Computed values

tetragonal AlGa2N3 (space group I-4m2) by DFT (PBEsol) → theoretical band gap 2.41 eV [lab value: AlGa2N3 (alloy, P63mc): band gap = 4.09 eV (film, photoluminescence peak)]
monoclinic AlGa2BN4 (space group Cm), under 5 GPa pressure by HSE06@PBE → theoretical band gap 4.31 eV
cubic MgZn3O4 (space group P-43m), [001] axis strained uniaxially by -1.5% by GLLB-SC → theoretical band gap 3.11 eV [lab value: Mg0.25Zn0.75O (alloy, wurtzite, P63mc): band gap = 3.8 eV (film, 300 K, optical absorption)]
orthorhombic NiAl2 (space group Immm), [010]–[001] shear strain: +2.4% by DFT (PBE) → theoretical band gap 0.00 eV
monoclinic ZrTiGe2Si2 (space group P2), +1% equibiaxial strain in (001) by SCAN → theoretical band gap 0.00 eV
orthorhombic Sc2InN3 (space group Immm), under 4 GPa pressure by HSEsol → theoretical band gap 2.18 eV
WReO6, sheet by r2SCAN meta-GGA → theoretical band gap 0.00 eV
monoclinic YScAlInN4 (space group Cm), [001] axis strained uniaxially by -2.4% by DFT (PBE) → theoretical band gap 1.41 eV
rhombohedral Bi2Te2S (space group R-3m), biaxially strained by +1.6% in the (0001) plane, cell otherwise fixed by PBE+D3(BJ) (remark: doubtful: the gap is so narrow that the bands may be crossed or inverted) → theoretical band gap 0.03 eV [lab value: unstrained Bi2Te2S (R-3m): band gap = 0.22 eV (polycrystal, from the Seebeck coefficient against temperature)]
cubic SrTiO3 (space group Pm-3m) by GW (G0W0 from PBE) → theoretical band gap 3.36 eV [lab value: band gap = 3.26 eV (an indirect gap, at a low temperature, by optical absorption, on a single crystal)]
monoclinic Ge6SSe2Te3 (space group C2), +1% equibiaxial strain in (001) by PW91 → theoretical band gap 0.19 eV
greenockite (CdS), -1.6% equibiaxial strain in (0001) by GW (G0W0 from PBE) → theoretical band gap 1.79 eV [lab value: unstrained CdS (wurtzite, P63mc): band gap = 2.45 eV]
tetragonal RbGaH4 (space group I-4m2) by HSE06@PBE → theoretical band gap 4.94 eV
monoclinic SnSi5C4Ge2 (space group Cm), +0.75% equibiaxial strain in (010) by DFT (PBEsol) → theoretical band gap 0.00 eV
cubic IrInBi (space group F-43m) by r2SCAN meta-GGA → theoretical band gap 0.00 eV
TaNb2W4Al (space group P4/mmm) by PBE+SOC → theoretical band gap 0.00 eV
monoclinic Nb3VO8 (space group P2/m) by DFT (PBEsol) → theoretical band gap 0.00 eV
orthorhombic HfZrSi2O8 (space group Cmm2), in the unit cell of HfZrTi2O8 by PBE0 → theoretical band gap 5.09 eV
WMoTe4, nanosheet, in-plane strain: -1.6%, biaxial by HSE06 hybrid DFT → theoretical band gap 1.63 eV
cubic PbTiO3 (space group Pm-3m), in the unit cell of PbZrO3 by SCAN → theoretical band gap 1.93 eV
tetragonal Na2Pb2Cl3I3 (space group P-4m2), under 0.5 GPa pressure by PBE0@PBE → theoretical band gap 3.32 eV
hexagonal CaMg4Y (space group P-6m2), -1.6% equibiaxial strain in (0001) by WC → theoretical band gap 0.00 eV
Pb2ZrSnO6 (space group P4/mmm), at 16 GPa by WC → theoretical band gap 2.40 eV
TaNbO5 (space group P2/m), +2.4% biaxial strain in the (001) plane by DFT (PBEsol) → theoretical band gap 2.45 eV